When YC2 (I4/mmm) is measured, a = 3.661, c = 6.173 Å and the density is 4.58 g/cm³ (X-ray density). We ran r2SCAN on alpha-yttrium dicarbide and found that its unit-cell edge length a is 3.676 Å, its c-axis lattice parameter is 6.185 Å, its mass per unit volume is 4.488 g/cm^3, its average nearest-neighbor distance ⟨dNN⟩ is 1.677 Å and its shortest interatomic distance is 1.293 Å.

We ran r2SCAN on a sheet of Bi2Sb2Ga2Te9 and found that its unit-cell edge length a is 4.264 Å, its b is 11.31 Å and its out-of-plane distance between the outermost atoms is 7.962 Å.

We ran r2SCAN on Fe₂Pt₃Ni [P4/mmm] and found that its unit-cell edge length a is 2.718 Å, its c-axis lattice parameter is 11.08 Å, its mass per unit volume is 15.32 g/cm^3, its average nearest-neighbor distance ⟨dNN⟩ is 2.658 Å and its shortest interatomic distance is 2.639 Å.

When Nb₄RhPt₃ [P4/mmm] is calculated with r2SCAN, the unit-cell edge length a is 2.813 Å, the c-axis lattice parameter is 16.21 Å, the mass per unit volume is 13.72 g/cm^3, the average nearest-neighbor distance ⟨dNN⟩ is 2.799 Å and the shortest interatomic distance is 2.776 Å.

We ran r2SCAN on a Ga_Sn center in AuAgSn₄ [C2/m] (on 1 of 16 sublattice sites) and found that its unit-cell edge length a is 6.690 Å, its b is 6.678 Å, its c-axis lattice parameter is 6.766 Å, its average distance from the impurity site to the 10 nearest atoms is 3.120 Å and its relative change in volume per atom is -1.188 %.

We ran PBEsol on a (100)-oriented film of CrRh₈ (~8 Å slab cut parallel to the {110} planes of the cubic parent structure) and found that its unit-cell edge length a is 3.748 Å, its b is 7.978 Å, its average nearest-neighbor distance ⟨dNN⟩ is 2.545 Å and its out-of-plane distance between the outermost atoms is 6.490 Å.

When a Mg_Si center (site 2 of 2) in coesite (silica) [C2/c] (on 1 of 8 sublattice sites) is calculated with HSE06, the unit-cell edge length a is 7.417 Å, the b is 12.33 Å, the c-axis lattice parameter is 7.435 Å, the average distance from the impurity site to the 4 nearest atoms is 1.916 Å and the relative change in volume per atom is 5.559 %.

Measurements on K3Ag2F7 (Ccce) find a = 6.34, b = 20.812, c = 6.213 Å (293 K, diffraction, on the paper's own axes). When K₃Ag₂F₇ [Ccce] is calculated with PBEsol, the unit-cell edge length a is 6.112 Å, the b is 21.56 Å and the c-axis lattice parameter is 6.114 Å.